Calculated properties

ceria (ceric oxide) in Fm-3m, #225, O_i⁰ center, 24-atom host supercell, Ce-rich regime; DFT (r2SCAN) (remark: doubtful: it includes the strain energy of another functional's geometry); energy of formation 7.7 eV
SiO2 in P1, Ga substituting for Si (site 1 of 4), 1 in 8; DFT (PBEsol); lattice parameter along the a axis 4.936 Å; lattice parameter b 7.163 Å; c-axis length 7.136 Å; mean dopant–neighbour distance over the 4 closest atoms 1.826 Å; volume change per atom 1.984 %
TaNbN in P4/nmm, #129, (1 0 0) slab, slab thickness = 6.3 Å; DFT (r2SCAN); E_vac − E_F 3.6 eV
Zr3WRu2Si3 in Amm2, #38, (0 1 0) slab, slab thickness = 5.9 Å; DFT (PBE); density of states N(E) averaged over approximately E_F ± 0.2 eV 0.955 states/eV per atom
HfSi2C3 in Cmc2_1, #36, (1 1 0) slab, slab thickness = 9.9 Å; HSEsol; calculated E_gap 1.4 eV
Sr3P4 in Fdd2, #43, (0 1 0) slab, slab thickness = 12.9 Å; PBE0@PBE; ionization potential (IP) 4.0 eV
Ga3PAs2 in Imm2; DFT (r2SCAN); volume 22 A^3/atom
ilmenite-type lithium metatantalate in R-3, #148, (11-20) slab, slab thickness = 10.5 Å; DFT (PBE); ionization potential (IP) 7.0 eV
ordered CdSe0.5Te0.5 in P3m1, #156, (11-20) slab, slab thickness = 4.4 Å; DFT (PBEsol); ionization potential (IP) 5.7 eV
MoPt2-type VNi2, (1 0 0) slab, slab thickness = 3.7 Å; DFT (PBEsol); E_surf 3.0 J/m²
SnSi5C6 in P3m1, #156, V_Si⁰ center (site 5 of 5), supercell size: 36 atoms; DFT (PBE) (remark: doubtful: the moment doesn't fit the electron count, so bands are partly filled on this k-mesh); calculated largest energy gap near the Fermi level 0.681 eV; calculated occupied-unoccupied gap 0.000 eV
niobium diarsenide in C2/m, #12, (1 0 0) slab, slab thickness = 16.4 Å; DFT-LDA (remark: doubtful: it includes the strain energy of another functional's geometry); E_surf 1.7 J/m²
InTe in Fm-3m, neutral Te vacancy, 32-atom cell, In-rich; MACE-MPA-0 (machine-learned potential); energy of formation 0.5 eV
tantalum monophosphide in P-6m2, #187, (11-20) slab, slab thickness = 10.0 Å; DFT (PBE); E_surf 2.6 J/m²
Hf2ZrS4Se2 in C2/m; vdW-DF-C09 (remark: doubtful); CBM effective mass 0.52 mₑ
Ga2AlAs3, slab cut parallel to the (11-20) plane, ≈8-Å-thick layer, film plane {110} in the underlying cubic frame; DFT-LDA; electron affinity (EA) 4.3 eV
Na4ZrCO6 in C2, #5, (1 0 0) slab, slab thickness = 9.3 Å; PBE0@PBE; electron affinity (EA) 0.9 eV
ordered W0.5Mo0.5Si2 in Cmmm, #65, (0 1 0) slab, slab thickness = 7.8 Å; DFT (PBEsol); E_vac − E_F 4.5 eV
orthorhombic magnesium silicon nitride in Pna2_1, #33, V_Mg⁰ center, 32-atom cell, chemical potentials of the pure elements; LAK (remark: doubtful: it includes the strain energy of another functional's geometry); energy of formation 6.3 eV
ordered InSe0.5S0.5 in R3m, #160, 2D sheet, 2-layer; TPSS (remark: doubtful); ionization potential (IP) 6.1 eV
body-centered cubic molybdenum, (1 1 0) slab, slab thickness = 11.2 Å; DFT-LDA; calculated E_gap 0.0 eV [measured: bulk Mo (Im-3m): band gap 0 eV (a metal, no gap)]
triiron silicide in Pm-3m, #221, (1 1 1) slab, slab thickness = 6.2 Å; DFT (PBE); mean nearest-neighbour (NN) spacing 2.505 Å; vertical distance between the film's topmost and bottommost nuclei 4.315 Å; minimum nearest-neighbour distance 2.498 Å
RbBSe3 in P2_1/c, #14, (0 1 0) slab, slab thickness = 12.3 Å; HSE06@PBE; calculated smallest valence-to-conduction band gap at the same k-point 2.744 eV
CSi3 in P-4m2, #115, Si_C⁰ center, supercell size: 32 atoms; DFT (PBEsol); density of states N(E) averaged over approximately E_F ± 0.4 eV 0.140 states/eV per atom
HfNbCN in R3m; DFT (PBE); density of states N(E) averaged over approximately E_F ± 0.4 eV 0.326 states/eV per atom
CsKTeCl6 in F-43m; DFT (PBE) (remark: doubtful: the cell and its end members may not have kept one structure); mixing energy relative to Cs2TeCl6 and K2TeCl6 in the Fm-3m structure 3.721 meV per atom
hafnium diboride, slab cut parallel to the (11-20) plane, approximately 8 Å thick, with Lu on the outermost Hf sites; DFT (PBEsol); E_vac − E_F 3.3 eV
cerussite (lead(II) carbonate) in Pnma, #62, (0 0 1) slab, slab thickness = 4.3 Å; DFT (PBE); electron affinity (EA) 2.5 eV
Co in Fm-3m, (111) surface, 4.0 Å film; MACE-MPA-0 (machine-learned potential); E_surf 2.2 J/m² [measured: Co (Fm-3m): mean surface energy 2.282 J/m² (high temperature, near melting point)]
Ga2AlSb3 in Pm, Pb substituting for Ga (site 2 of 4), 1 in 8; DFT (r2SCAN); lattice parameter along the a axis 7.632 Å; lattice parameter b 4.405 Å; c-axis length 10.74 Å; mean dopant–neighbour distance over the 4 closest atoms 2.912 Å; volume change per atom 3.487 %
MgMnTe2 in P-4m2, Fe substituting for Mn, 1 in 8; DFT (PBE); lattice parameter along the a axis 4.507 Å; c-axis length 6.389 Å; mean dopant–neighbour distance over the 4 closest atoms 2.658 Å; volume change per atom -0.629 %
AuTlSe2 in I-4m2, #119, (1 0 0) slab, slab thickness = 5.5 Å; DFT-LDA; E_vac − E_F 5.1 eV